[HSE] TlCdRhCl6 [P312, #149], biaxial ε∥ = +0.5%, (10-10) plane (remark: without LO-TO splitting): highest-frequency Γ mode without LO–TO splitting = 317 cm⁻¹
[SOGGA] MgLa2Y [P4mm, #99], biaxial ε∥ = -0.8%, (001) plane (remark: without LO-TO splitting): highest-frequency Γ mode without LO–TO splitting = 210 cm⁻¹
[HSE] Ti4ZnInP2 [P-6m2, #187] (remark: without LO-TO splitting): highest-frequency Γ mode without LO–TO splitting = 434 cm⁻¹
[HSE12] ZrPd2Ga [Fm-3m, #225] (remark: without LO-TO splitting): highest-frequency Γ mode without LO–TO splitting = 184 cm⁻¹
[GGA-PBEsol] RuW2N3 [R32, #155] (remark: without LO-TO splitting): highest-frequency Γ mode without LO–TO splitting = 602 cm⁻¹
[r²SCAN] Si3C [Imm2, #44], biaxial ε∥ = -4.5%, (001) plane (remark: without LO-TO splitting): highest-frequency Γ mode without LO–TO splitting = 701 cm⁻¹
[r²SCAN] RbMg4P2As [P4/mmm, #123], uniaxially strained by +1.2% along [100] (remark: without LO-TO splitting): highest-frequency Γ mode without LO–TO splitting = 357 cm⁻¹
[GGA-PBEsol] CuAl2-type Ta2Ni [I4/mcm], +2% biaxial strain in the (100) plane, other dimensions held (remark: without LO-TO splitting): highest-frequency Γ mode without LO–TO splitting = 315 cm⁻¹
[HISS] MnCo2Ge [Fm-3m] (remark: doubtful; without LO-TO splitting): highest-frequency Γ mode without LO–TO splitting = 251 cm⁻¹
[GGA-PBEsol] CdZr2Au3 [P4/mmm, #123] (remark: without LO-TO splitting): highest-frequency Γ mode without LO–TO splitting = 174 cm⁻¹
[GGA-PBEsol] platinum monosilicide (PtSi) [Pm-3m, #221] (remark: without LO-TO splitting): highest-frequency Γ mode without LO–TO splitting = 116 cm⁻¹
[r²SCAN] Sc4Bi2AsTe [Cmmm, #65] (remark: without LO-TO splitting): highest-frequency Γ mode without LO–TO splitting = 253 cm⁻¹
[PET-OMAD-S (machine-learned potential)] B5N3PAs [Imm2, #44] (remark: without LO-TO splitting): highest-frequency Γ mode without LO–TO splitting = 1007 cm⁻¹
[r²SCAN] In5N3P2 [R-3m] (remark: without LO-TO splitting): highest-frequency Γ mode without LO–TO splitting = 451 cm⁻¹
[r²SCAN] Mg2Co3Ga [R-3m, #166], biaxial ε∥ = +2%, (0001) plane (remark: without LO-TO splitting): highest-frequency Γ mode without LO–TO splitting = 319 cm⁻¹
[HSE] Mg2Ge4S3Se3 [Cm] (remark: without LO-TO splitting): highest-frequency Γ mode without LO–TO splitting = 288 cm⁻¹
[GGA-PBEsol] Ba2LaNbO6 [I4/m, #87] (remark: without LO-TO splitting): highest-frequency Γ mode without LO–TO splitting = 760 cm⁻¹
[rVV10] PdO2 [R-3m] (remark: without LO-TO splitting): highest-frequency Γ mode without LO–TO splitting = 548 cm⁻¹
[r²SCAN] ScSbSe [I4/mmm, #139] (remark: without LO-TO splitting): highest-frequency Γ mode without LO–TO splitting = 217 cm⁻¹
[r²SCAN] BaTa2F6 [P-31m, #162], cell parameters taken from BaV2F6 (remark: without LO-TO splitting): highest-frequency Γ mode without LO–TO splitting = 442 cm⁻¹
[r²SCAN] Ra4S3O [C2/m, #12] (remark: without LO-TO splitting): highest-frequency Γ mode without LO–TO splitting = 270 cm⁻¹
[r2SCAN+D3(BJ)] HfSnS2Te2 [P3m1, #156], uniaxially strained by +3% along [11-20] (remark: without LO-TO splitting): highest-frequency Γ mode without LO–TO splitting = 294 cm⁻¹
[HSE] Sr2Ag [Pnnm, #58] (remark: without LO-TO splitting): highest-frequency Γ mode without LO–TO splitting = 119 cm⁻¹
[rVV10] WPtMo2S8 [P-6m2, #187] (remark: without LO-TO splitting): highest-frequency Γ mode without LO–TO splitting = 433 cm⁻¹
[rVV10] YSeI [Pmmn, #59], cell parameters taken from YSI (remark: without LO-TO splitting): highest-frequency Γ mode without LO–TO splitting = 255 cm⁻¹
[r²SCAN] HfRuRhGa [F-43m, #216], (001) in-plane biaxial strain of +4.5%, no out-of-plane cell relaxation (remark: without LO-TO splitting): highest-frequency Γ mode without LO–TO splitting = 196 cm⁻¹
[GGA-PBEsol] Hf4Pd [I4/mmm], on the lattice of Ti4Pd (remark: without LO-TO splitting): highest-frequency Γ mode without LO–TO splitting = 214 cm⁻¹
[r²SCAN] In3Ga2P2Bi3 [C2, #5] (remark: without LO-TO splitting): highest-frequency Γ mode without LO–TO splitting = 323 cm⁻¹
[HSE06+D3(BJ)] NaCdI3 [C2/m, #12], cell parameters taken from AgCdI3 (remark: without LO-TO splitting): highest-frequency Γ mode without LO–TO splitting = 243 cm⁻¹
[MACE-MPA-0 (machine-learned potential)] AgCNS [Pnnm, #58], biaxial ε∥ = -1.5%, (001) plane (remark: without LO-TO splitting): highest-frequency Γ mode without LO–TO splitting = 2144 cm⁻¹; vs experimental value: unstrained AgCNS (C2/c): highest zone-centre phonon 2150 cm⁻¹ (powder, Raman)
[CAM-B3LYP] VRhGe [F-43m] (remark: without LO-TO splitting): highest-frequency Γ mode without LO–TO splitting = 274 cm⁻¹
[PET-MAD-S 1.6 (machine-learned potential)] silver indium ditelluride (AgInTe2) [I-42d, #122], uniaxially strained by +0.75% along [110] (remark: without LO-TO splitting): highest-frequency Γ mode without LO–TO splitting = 161 cm⁻¹; vs experimental value: unstrained AgInTe2 (I-42d): highest zone-centre phonon 168 cm⁻¹ (far-infrared reflectivity)